Calculated properties

ordered Ga0.4Al0.6P0.6As0.4(11-20) in R3m, t_film = 5.9 Å by PBE → surface energy 0.79 J/m²
NbMo(100) in Cmmm, t_film = 6.5 Å by PBE → density of states within about 0.2 eV of the Fermi level 1.925 states/eV per atom
CsNiCl3-type CsCdBr3, In on the Cd site, 1 of 6 replaced by r2SCAN → net spin moment of the cell 0.999 μB, largest spin moment on one atom 0.377 μB
Zr3CN2 in I4/mmm, neutral Zr vacancy defect (next to 1 C and 5 N), 30 atoms/cell by r2SCAN → density of states within about 0.4 eV of the Fermi level 0.216 states/eV per atom
ScSb3Se2Te4, nanosheet by LDA → computed widest gap near the Fermi level 0.808 eV, computed gap between filled and empty levels 0.808 eV
Na2CrO4 in Cmcm by PBEsol → volume 13.7 Å³ per atom [experimental value: volume = 13.84 Å³/atom (diffraction)]
CdSn5O6 in Pmm2, nanosheet, 1 monolayer by rVV10 → formation energy -1.22 eV per atom
ordered Mg0.25Cd0.5Zn0.25Se in R3m by LAK → computed widest gap near the Fermi level 1.908 eV, computed gap between filled and empty levels 1.908 eV
Cu3Sn(0001) in P6_3/mmc, t_film = 6.5 Å by WC (remark: doubtful: it includes the strain energy of another functional's geometry) → surface energy 1.44 J/m²
ZnGa2S2Se2 in Cmm2, neutral Ga vacancy defect, vs. pure elements, 28 atoms/cell by LDA → formation energy 3.86 eV
HfS3 in P2_1/m, nanosheet, thickness of 2 layers by PBE+D3(BJ) → electron affinity 4.84 eV
YSc2InN4 in C2/m by PBEsol → shortest distance between two atoms 2.235 Å
In6PSb5 in P-3m1, Sn substituting for Sb (site 2 of 3), 20% Sn by PW91 (remark: doubtful: the k-mesh, or the interpolation on it, may be too coarse) → density of states within about 0.4 eV of the Fermi level 0.546 states/eV per atom
ordered Si2.25Ge0.75N4 in P1, neutral Ge antisite on the Si site (site 4 of 9), 28 atoms/cell by revPBE+D3(BJ) → computed widest gap near the Fermi level 3.910 eV, computed gap between filled and empty levels 3.910 eV
ordered HfNiSi0.25Ge0.75 in P-43m by PBE → mean electron effective mass 0.63 electron masses
HgZn5S4Se2 in Cm by PW91 (remark: doubtful: it includes the strain energy of another functional's geometry) → formation energy -0.63 eV per atom
wurtzite AlP(11-20), t_film = 3.9 Å by PBEsol → electron affinity 3.86 eV
ordered Mg0.75Zn0.25O in R-3m by HSE06+D3(BJ) → computed widest gap near the Fermi level 5.444 eV, computed gap between filled and empty levels 5.444 eV
cubic ReO3 in Pm-3m, neutral C interstitial, 32-atom cell, Re-rich by LDA (remark: doubtful: it includes the strain energy of another functional's geometry) → formation energy 3.50 eV
LaCuSbO(100) in P4/nmm, t_film = 8.2 Å by MACE-MPA-0 (machine-learned potential) → surface energy 0.70 J/m²
YAg4In in F-43m, neutral In vacancy, 24-atom cell, from the pure elements by SCAN (remark: doubtful: it includes the strain energy of another functional's geometry) → formation energy 2.05 eV
InAlNSb in R3m by LDA (remark: doubtful) → density of states within about 0.4 eV of the Fermi level 0.256 states/eV per atom
Ge2Sn in P3m1, P on the Sn site (site 2 of 2), 1 of 8 replaced by AM05 → density of states within about 0.4 eV of the Fermi level 0.133 states/eV per atom
ordered In0.5Al0.5Sb(11-20) in R3m, t_film = 4.4 Å by LDA → electron affinity 3.96 eV